In experiments on Ti3Pt (Pm-3n), the band gap is 0 eV (A15, a metal, no gap).
Q: What does rev-vdW-DF2 give for Ti3Pt [Pm-3n]?
A: The computed Eg is 0.00 eV.

Task: estimate the r2SCAN+rVV10 result for Cs2NaCoF6 [R-3m] (+1% biaxial strain in the (0001) plane, other dimensions held).
Answer: computed Eg 0.94 eV

As measured, BaTiO3 (P4mm) at ambient pressure has a band gap of 3.1 eV (single crystal).
Task: estimate the PW91 result for BaTiO3 [Amm2] (at 9 GPa).
Answer: computed Eg 2.05 eV

Task: estimate the DFT-PBE result for SnCO4 [No. 9].
Answer: computed Eg 2.30 eV

Q: What does DFT (LDA) give for SnSi2CGe2 [No. 8] (+2.25% shear strain between [001] and [010])?
A: The computed Eg is 0.00 eV.

In the lab, ZnSc2S4 (Fd-3m) shows a band gap of 2.07 eV (powder, diffuse reflectance).
Q: What does DFT-HSE06 give for ZnSc2S4 [No. 227]?
A: The computed Eg is 1.51 eV.

Task: estimate the DFT-HSE06 result for InGaSbAs3 [No. 156] (on the lattice of InGaAlAs3).
Answer: computed Eg 0.00 eV

Experiment gives SrNi2Ge2 (ThCr2Si2 type, I4/mmm) at ambient pressure a band gap of 0 eV (a metal, no gap).
Task: estimate the AM05 result for SrNi2Ge2 [No. 139] (at 9 GPa).
Answer: computed Eg 0.00 eV

In experiments on ScNbO4 (monoclinic wolframite-type, P2/c), the band gap is 4.8 eV (powder, UV-vis diffuse reflectance).
Q: What does HSEsol give for ScNbO4 [No. 115]?
A: The computed Eg is 3.19 eV.

Task: estimate the HSE03 result for VAsF [No. 65].
Answer: computed Eg 0.00 eV

Measurements on InP (P63mc) find a band gap of 1.42 eV (nanostructure, 300 K, photoluminescence).
Task: estimate the DFT-PBEsol result for wurtzite InP (-3% biaxial strain in the (11-20) plane, other dimensions held).
Answer: computed Eg 0.93 eV

Task: estimate the PBE+D3 result for LiAg2Ga [No. 225] (on the lattice of LiAg2Al).
Answer: computed Eg 0.00 eV

Task: estimate the HSE06@PBE result for ZnCdGeSiO6 [No. 146] (+3% uniaxial strain along [0001], other dimensions held).
Answer: computed Eg 3.98 eV

Q: What does rev-vdW-DF2 give for ScBN2 [No. 166]?
A: The computed Eg is 0.00 eV.

Task: estimate the mBJ result for MgLaYO4 [No. 107] (on the lattice of MgLaScO4).
Answer: computed Eg 4.20 eV

When unstrained SiO2 (quartz, P3121) is measured, the band gap is 9.0 eV (approximate).
Q: What does PBEsol+D3(BJ) give for alpha-quartz SiO2 [P3221] (+2.4% biaxial strain in the (0001) plane)?
A: The computed Eg is 5.76 eV.

Task: estimate the DFT-PBE result for Ba2PbSn3O9 [No. 123] (+3.6% shear strain between [100] and [001]).
Answer: computed Eg 0.62 eV

Q: What does DFT-HSE06 give for NaMgAs [No. 129]?
A: The computed Eg is 1.79 eV.

Task: estimate the PBE0 result for CdZnO2 [P-4m2].
Answer: computed Eg 2.14 eV

Q: What does RPBE give for LaYTi2S6 [No. 225]?
A: The computed Eg is 0.00 eV.

Task: estimate the DFT-HSE06 result for ZnSiN2 [No. 156] (-1% uniaxial strain along [0001]).
Answer: computed Eg 1.86 eV

Task: estimate the TPSS result for cubic PbTiO3 (started as Pm-3m).
Answer: computed Eg 1.61 eV

Task: estimate the DFT-PBEsol result for SnPb2Se2Te [No. 156] (remark: doubtful: the gap is so narrow that the bands may be crossed or inverted).
Answer: computed Eg 0.13 eV

Q: What does DFT-PBE give for SrCaTi2O6 [No. 65] (+1% biaxial strain in the (001) plane)?
A: The computed Eg is 1.81 eV.